orthorhombic TaVIr2O8 (Immm), ε_biax = +0.5% in the (001) plane by r²SCAN+rVV10 -> DOS within ~0.4 eV of EF 0.307 states/eV per atom, spin polarization near the Fermi level 27.87 %, largest local magnetic moment (spin contribution) 1.099 μ_B
triclinic ordered RuAl0.75In2.25 (P1) by GGA-PBEsol (remark: without LO-TO splitting) -> highest optical phonon frequency at Γ 358 cm-1
orthorhombic Pb4CdTe5 (Immm) by PET-OMat-S (machine-learned potential) -> lowest optical-branch frequency at the BZ center (negative for an imaginary mode) -45.65 cm-1
monoclinic CsAlTe2 (C2/c) by PET-OMat-S (machine-learned potential) -> θD from elastic constants 98.78 K
cubic Ca2HgGe (Fm-3m) by HISS+SOC -> volume 25.6 Å³/atom
monoclinic CsRb3Pb4I12 (Pm) by GGA-PBEsol -> mean clamped-ion dielectric constant 5.084, mean long-wavelength refractive index 2.255
tetragonal Cr2Pd (P4/nmm), at 2 GPa by r²SCAN -> lowest optical-branch frequency at the BZ center (negative for an imaginary mode) 93.82 cm-1
tetragonal Ta2Co (I4/mcm) by r²SCAN -> lattice parameter along the a axis 6.080 Å, c 4.965 Å, density 15.23 g/cc, mean distance to the closest neighbouring atom 2.559 Å; vs experimental value: a = 6.116, c = 4.969 Å (diffraction)
RhBiS (P213) by HISS -> volume 19.2 Å³/atom
GaSiP (R3m) by HSE -> theoretical direct band gap 2.083 eV
α-MgH2 (P42/mnm) by HSE -> theoretical direct band gap 5.864 eV
ZrSnO4 (Cmmm) by r²SCAN -> volume 12.5 Å³/atom
monoclinic PbCdBr2I2 (C2/m) by HSE06+D3(BJ) -> theoretical energy band gap 3.35 eV
monoclinic ZrTiVS6 (Cm) by HSE06+D3(BJ) (remark: doubtful) -> theoretical energy band gap 0.29 eV
monoclinic Ba2CoIr3Cu2 (Pm) by GGA-PBEsol -> volume 21.6 Å³/atom
orthorhombic ordered Sn0.25Si0.75 (Cmcm) by r²SCAN -> density 3.600 g/cc, mean distance to the closest neighbouring atom 2.402 Å, lattice parameter along the a axis 8.095 Å, lattice parameter b 11.47 Å, c 4.033 Å, average Sn-site bond length (4 nearest neighbors) 2.583 Å
monoclinic Sc2CuAgSe4 (Cm) by GGA-PBEsol -> volume 21.2 Å³/atom
rhombohedral Li4BaP2 (R-3m) by GW (G₀W₀@PBEsol) -> theoretical energy band gap 1.41 eV
CuIn (P63/mmc), +1.5% uniaxial strain along [1-100] by GGA-PBEsol -> lowest optical-branch frequency at the BZ center (negative for an imaginary mode) 106.0 cm-1
rhombohedral Ga2Al2BP5 (R3m), biaxially strained by +1.5% in the (10-10) plane, cell otherwise fixed by r²SCAN -> mean distance to the closest neighbouring atom 2.259 Å, minimum distance from P to its nearest neighbors 1.990 Å, longest P bond length in the first coordination shell 2.391 Å
Cs2SrMg2S4 (C2/m), +1.6% biaxial strain in the (001) plane, other dimensions held by r²SCAN (remark: without LO-TO splitting) -> highest optical phonon frequency at Γ 382 cm-1
rhombohedral ordered Ga0.2Al0.8P (R3m) by r²SCAN+D3(BJ) -> volume 20.2 Å³/atom
tetragonal BaWS4 (I41/a) by r²SCAN -> hole eff. mass (directional harmonic avg.) 1.417 m0
trigonal ordered In0.5Ga0.5P (P3m1), at 1.5 GPa by GGA-PBEsol -> theoretical direct band gap 0.692 eV; vs experimental value: In0.5Ga0.5P (alloy, F-43m) at ambient pressure: band gap 1.85 eV (direct)